First-principles data

Compound, Symmetry, System, experimental value, Functional, Remark, Result
rock-salt yttrium bismuthide, "Fm-3m, No. 225", -, -, DFT (PBEsol), -, bulk modulus B0 59 GPa
NiAs-type scandium monotelluride, -, -, -, PW91, -, bulk modulus B0 63 GPa
HfNbC2, R-3m, on the lattice of HfZrC2, -, MACE-MPA-0 (machine-learned potential), without LO-TO splitting, highest Γ-point phonon frequency 592 cm^-1
fluorite calcium fluoride, -, -1% biaxial strain in the (001) plane, unstrained CaF2 (Fm-3m): smallest direct gap 12.1 eV (far-UV reflectance), DFT (PBEsol), -, computed smallest direct gap 7.507 eV
Heusler ZrPd2Al, Fm-3m, -, -, r2SCAN meta-GGA, doubtful: it includes the strain energy of another functional's geometry, ΔHf -0.84 eV atom⁻¹
CaMg2Bi2, P-3m1, at 1 GPa, -, DFT (PBEsol), doubtful, electron effective mass 0.05 mₑ
In₂NP, "P-4m2, No. 115", -, -, PET-OMAD-S (machine-learned potential), -, ΔHf 0.03 eV atom⁻¹
TaAs₂ (tantalum diarsenide), "I4/mmm, No. 139", -, -, r2SCAN meta-GGA, -, e-ph resistivity at 300 K (I ∥ ab) 16.93 μΩ·cm; c-axis ρe-ph at 300 K 17.10 μΩ·cm; electron-phonon coupling strength λ 0.967; average distance an electron travels between collisions at 300 K 5.204 nm